First-principles data

Crystal & Symmetry & Method & Volume [Å³/atom] & expt. \\
\hline
Cd2 Mg2 Se3 Te1 & R3m & PBEsol & 28.6 & - \\
Ge1 Pt2 Y1 & P6$_3$/mmc & PET-OMat-S (machine-learned potential) & 19.0 & - \\
La2AsTe & Pmmn & r²SCAN & 32.0 & - \\
Ni8 Zr1 & I4/mmm & EAM (force field) & 11.6 & - \\
Ca1 Ga4 Ni1 & Pmma & PBEsol & 16.9 & - \\
La3Co2Ga3 & C2/m & MACE-MPA-0 (machine-learned potential) & 21.8 & - \\
Bi1 Cu1 S3 Sr1 & Cmcm & PBEsol & 22.0 & - \\
Al5 Ni4 Rh1 & P4/mmm & r²SCAN & 12.1 & - \\
Co1 Fe1 Hf1 Si2 & I$\bar{4}$m2 & PBEsol & 13.1 & - \\
C1 I2 Y2 & R$\bar{3}$m & LDA & 25.5 & - \\
Ag1 Al1 O2 & I$\bar{4}$2d & MACE-MPA-0 (machine-learned potential) & 13.2 & Ag1 Al1 O2 (P63/mmc): volume = 11.09 Å³/atom (diffraction) \\
O8 Si1 Sr1 V2 & P$\bar{3}$ & HSE06 & 13.4 & - \\
IrS2 & Pa-3 & MACE-MPA-0 (machine-learned potential) & 15.6 & IrS2 (Pnma): volume = 16.54 Å³/atom (diffraction) \\
TaPt2Pd & Pmmn & PET-OMAD-S (machine-learned potential) & 15.2 & - \\
As2 Br2 S1 Se1 & Pm & r²SCAN+D3(BJ) & 26.1 & - \\
Ba7SrPb2Te10 & Amm2 & PET-MAD-S 1.6 (machine-learned potential) & 41.3 & - \\
Co5 Fe1 Ni2 Ru2 & Cm & PBEsol & 11.0 & - \\
wurtzite CdTe & P63mc & PET-OMAD-S (machine-learned potential) & 34.3 & CdTe (F-43m): volume = 34.01 Å³/atom (diffraction) \\
fcc Ni & - & EAM (force field) & 10.9 & volume = 10.94 Å³/atom (diffraction) \\
TaCoGe & P-43m & MACE-MPA-0 (machine-learned potential) & 16.1 & - \\
bcc Cr & - & PET-OMat-S (machine-learned potential) & 11.6 & volume = 11.99 Å³/atom (diffraction) \\
double perovskite Ba$_2$DySbO$_6$ & - & MS0 & 15.1 & volume = 14.98 Å³/atom (diffraction) \\
Cd2SnPbAs2Sb2 & C2 & r²SCAN & 32.4 & - \\
Cs2NaLiGe2F12 & C2 & PBEsol & 17.8 & - \\
Al4 La3 O12 Sc1 & Im$\bar{3}$m & r²SCAN & 10.5 & - \\
Hf3Ti5Ru2 & P1 & PBEsol & 17.0 & - \\
Ag1 Bi4 Pd8 Y3 & I4/mmm & r²SCAN & 20.5 & - \\
Au4 Cu1 & I4/mmm & r²SCAN+D4 & 16.2 & - \\
Sc2TaNbO8 & Cm & r²SCAN & 13.8 & - \\
Cd1 Ga1 Pd6 & P$\bar{6}$m2 & PBEsol & 15.0 & - \\
Pb4 S2 Se3 Sn4 Te3 & P2/m & r²SCAN & 29.6 & - \\
As4 Ga1 In4 P1 & Cm & MACE-MPA-0 (machine-learned potential) & 27.8 & - \\